Formula & Symmetry & Case & Functional & Result & observed \\
\hline
VSSe & - & two-dimensional crystal & r²SCAN & ionization energy 6.0 eV & - \\
2H delafossite copper aluminum dioxide & - & - & GGA-PBE & lowest optical phonon at the zone centre (negative if imaginary) 75.66 cm⁻¹ & - \\
MgZn$_{3}$O$_{4}$ (magnesium zinc oxide) & No. 6 & under an applied pressure of 4 GPa & r²SCAN & calculated band gap 1.8 eV & Mg0.25Zn0.75O (alloy, wurtzite, P63mc): band gap 3.8 eV (film, 300 K, optical absorption) \\
TaNbAs2 & Imm2 & +1% biaxial strain in the (001) plane & optB88-vdW & energy relative to the unstrained cell 3.306 meV/atom; mean in-plane stress, positive in tension 2.953 GPa & - \\
MgSnO$_{2}$ (magnesium tin oxide) & No. 99 & - & r²SCAN & calculated smallest direct gap 2.314 eV & - \\
IrCo$_{3}$ intermetallic & No. 221 & - & GGA-PBEsol & volume 11 Å³/atom & - \\
Cs$_{5}$NaSe$_{3}$ (cesium sodium selenide) & No. 189 & - & PET-OMAD-S (machine-learned potential) & shear modulus (Hill average) 2.76 GPa; Young's modulus (Hill average) 7.64 GPa; elastic constant C11 26.47 GPa; elastic constant C12 21.59 GPa; elastic constant C13 1.01 GPa; elastic constant C33 13.43 GPa & - \\
δ-titanium(III) nitride & - & - & GGA-PBEsol & density 5.505 g/cm³; mean distance to the nearest neighbour 2.105 Å; lattice constant a 4.211 Å; mean distance from the Ti site to its 6 nearest neighbours 2.105 Å & density 5.4 g/cm³ (face-centred cubic, 298 K), a = 4.24 Å \\